Calculations on RuPt5Pd4 (P4/mmm) with HSE12s yield a theoretical band gap of 0.00 eV.

Calculations on the (1 0 0) facet of RbHS (rubidium hydrosulfide) (Cmcm) (d_slab = 4.9 Å) with DFT (PBEsol) yield an ionization energy of 4.51 eV.

With PET-OMat-S (machine-learned potential), we obtain for a MnFe2Ni(1 1 0) slab (P4mm) (d_slab = 3.4 Å) a surface energy of 2.29 J/m².

Calculations on a neutral Se vacancy (site 2 of 3) in Hg3Se2Te (Pmm2) (24-atom cell) with r2SCAN meta-GGA yield a mean outward shift of the defect site's first shell of neighbours of -0.102 Å and a largest shift of a host atom of 2.182 Å.

Calculations on an Y2ScGa6(10-10) slab (P6/mmm) (d_slab = 19.0 Å) with DFT-LDA (remark: doubtful: it includes the strain energy of another functional's geometry) yield a surface energy of 1.38 J/m².

Calculations on a neutral phosphorus vacancy in Sr4SnP (P4/mmm) (24-atom cell, chemical potentials of the pure elements) with r2SCAN meta-GGA yield a formation energy of 4.08 eV.

With DFT (PBEsol), we obtain for the (1 0 0) facet of Li2ZrO3 (lithium zirconate) (Cmmm) (d_slab = 6.3 Å) a surface energy of 1.11 J/m².

With r2SCAN meta-GGA, we obtain for CsK2I3 (P-3m1) a volume of 49.1 Å³ per atom.

With HSE06 hybrid DFT, we obtain for Ti3MoC3N (R3m) a density of states within about 0.4 eV of the Fermi level of 0.280 states/eV per atom.

With DFT-LDA, we obtain for Ga3AlP2NAs (Pm) a theoretical band gap of 0.00 eV.

Calculations on the (001) surface of TaNbGe (Pnma) (12.7 Å film) with rev-vdW-DF2 yield a work function of 4.47 eV.

With BEEF-vdW, we obtain for a two-dimensional crystal of ZrReS4 (C2/m) (N = 2 layers) a work function of 6.02 eV.

With r2SCAN meta-GGA, we obtain for Bi6MoO12 (R-3) a formation energy of -1.48 eV per atom.

Calculations on germanium incorporated on the gallium sublattice (site 2 of 2) in hexagonal gallium(III) sulfide (P61) (1 of 12 replaced) with r2SCAN meta-GGA yield a lattice constant a of 6.486 Å, a lattice constant c of 18.26 Å, a mean distance from the doped site to its 4 nearest neighbours of 2.409 Å and a change in volume per atom of 1.172 %.

With SG4, we obtain for a ZrTaC(1 1 0) slab (C2/m) (d_slab = 6.1 Å) (remark: doubtful: it includes the strain energy of another functional's geometry) a surface energy of 3.02 J/m².

Calculations on neutral interstitial lithium in Pb5SnS5Te (P3m1) (36-atom cell, chemical potentials of the pure elements) with rVV10 yield a formation energy of -0.83 eV.

Calculations on a (100) film of YScGa (about 8 Å thick (on the ordered crystal's own axes), with Cd for the outermost Ga) with DFT (PBEsol) yield a theoretical band gap of 0.00 eV.

Calculations on PdAu2Ag5 (Pbam) with vdW-DF3-opt1 yield a density of states within about 0.4 eV of the Fermi level of 0.300 states/eV per atom.

With optPBE-vdW, we obtain for vanadium incorporated on the titanium sublattice (site 2 of 5) in HfTi5N4O6 (Cm) (1 of 15 replaced) (remark: doubtful: it includes the strain energy of another functional's geometry) a substitution energy of 2.19 eV.

Measurements on bulk BaMgF4 (Cmc21) find an optical gap of 9.5 eV (absorption onset from transmission and excitation spectra). With HSE06 hybrid DFT, we obtain for the (010) surface of BaMgF4 (Cmcm) (7.2 Å film) a theoretical smallest direct gap of 8.598 eV.

Calculations on a film, in (001) orientation, of La2Ni3Si2 (thickness ≈ 12 Å, indices referred to the ordered cell, Pt substituted for the outermost Ni) with DFT (PBEsol) yield a density of states within about 0.2 eV of the Fermi level of 0.638 states/eV per atom.

Calculations on a WCoGe(10-10) slab (P-62m) (d_slab = 10.4 Å) with r²SCAN+rVV10 (remark: doubtful: it includes the strain energy of another functional's geometry) yield a surface energy of 2.85 J/m².

Calculations on a UTcC2(0 0 1) slab (Pnma) (d_slab = 16.4 Å) with r²SCAN+SOC (remark: doubtful: it includes the strain energy of another functional's geometry) yield a surface energy of 2.76 J/m².

With WC, we obtain for a film, in (0001) orientation, of Ir (iridium) (thickness ≈ 13 Å) a theoretical band gap of 0.00 eV.